DFT results

PBE+D3(BJ) run on AuVO2 [R-3m], +2.25% uniaxial strain along [0001], other dimensions held finished: net magnetization = 0.25 μB/atom
HSE06 hybrid DFT run on rhombohedral Mn2Te3 [R-3c, rhombohedral], under biaxial strain of +1.6% in the (0001) plane finished: net magnetization = 0.00 μB/atom
r2SCAN meta-GGA run on TiYO3 [P3m1], at 10 GPa finished: net magnetization = 0.20 μB/atom [lab value: TiYO3 (orthorhombic GdFeO3-type perovskite, Pnma) at ambient pressure: saturation moment per atom 0.168 μB (single crystal, 5 K, SQUID magnetometry)]
r2SCAN meta-GGA run on orthorhombic Gd3CeO4 [Amm2, orthorhombic], P = 5 GPa finished: net magnetization = 3.18 μB/atom